Computed values

We ran DD-r2SCANH on tetragonal Al₃As₂Sb (space group I4̄m2, #119) (-4.5% biaxial strain in the (001) plane, other dimensions held) and found that its computed smallest direct gap is 2.092 eV.
When rhombohedral WMoO₆ (space group R3m, #160) (+2% uniaxial strain along [0001], other dimensions held) is calculated with ωB97X, the computed smallest direct gap is 8.942 eV, the E_strain is 3.006 meV/atom and the applied uniaxial stress (σ > 0 for tension) is 3.736 GPa.
When Li3TaO4 (space group C2/m) (-3% biaxial strain in the (001) plane) is calculated with GGA-PBEsol, the computed smallest direct gap is 2.284 eV. As measured, unstrained Li3TaO4 (alloy, Fm-3m) has a smallest direct gap of 4.95 eV (diffuse reflectance).
When C54 RuAl₂ (-1% biaxial strain in the (100) plane) is calculated with HSE06 hybrid DFT, the computed smallest direct gap is 1.764 eV, the E_strain is 3.727 meV/atom and the avg. in-plane stress (+ = tension) is -4.465 GPa.
We ran RS-DDH on triclinic RbSnGaF₆ (space group P1, #1) (on the lattice of RbSnAlF6) and found that its computed smallest direct gap is 7.785 eV.
We ran HSEsol on orthorhombic In₄PAs₃ (space group Amm2, #38) and found that its computed smallest direct gap is 0.484 eV.
We ran DD-r2SCANH on hexagonal strontium telluride (space group P6₃/mmc, #194) (at 1.5 GPa) and found that its computed smallest direct gap is 3.420 eV. When SrTe (Fm-3m) at ambient pressure is measured, the smallest direct gap is 3.6 eV (optical spectroscopy).
We ran HSE06 hybrid DFT on cubic ZrAuIn (space group F4̄3m, #216) (-1.5% biaxial strain in the (111) plane) and found that its computed smallest direct gap is 0.803 eV.
When rhombohedral LiScTe₂ (space group R3̄m, #166) is calculated with GGA-PBEsol, the computed smallest direct gap is 1.111 eV.
When trigonal scandium(III) telluride (space group P3̄m1, #164) is calculated with rev-vdW-DF2, the computed smallest direct gap is 1.054 eV.
We ran HSE06 hybrid DFT on rhombohedral CdAlSbTe (space group R3m, #160) (on the lattice of ZnAlSbTe) and found that its computed smallest direct gap is 2.287 eV.
When monoclinic LaIn₂BiTe₄ (space group P2/m, #10) (+2.4% biaxial strain in the (001) plane) is calculated with HISS (remark: doubtful: the gap is so narrow that the bands may be crossed or inverted), the computed smallest direct gap is 0.963 eV.
When rhombohedral NaTlSe₂ (space group R3m, #160) is calculated with HSE06 hybrid DFT, the computed smallest direct gap is 0.698 eV.
When hexagonal SrZnOTe (space group P6₃mc, #186) is calculated with GW (G₀W₀@r2SCAN), the computed smallest direct gap is 3.260 eV.
When In2Al3PAs4 (space group I-4m2) (+1.2% shear strain between [001] and [100]) is calculated with r2SCAN meta-GGA, the computed smallest direct gap is 1.460 eV.
We ran TPSS on rhombohedral GaAl₃N₄ (space group R3̄m, #166) (-2% biaxial strain in the (0001) plane) and found that its computed smallest direct gap is 4.325 eV. Measurements on Al0.75Ga0.25N (alloy, wurtzite, P63mc) find a band gap of 5.25 eV (film, 300 K, deep-UV photoluminescence).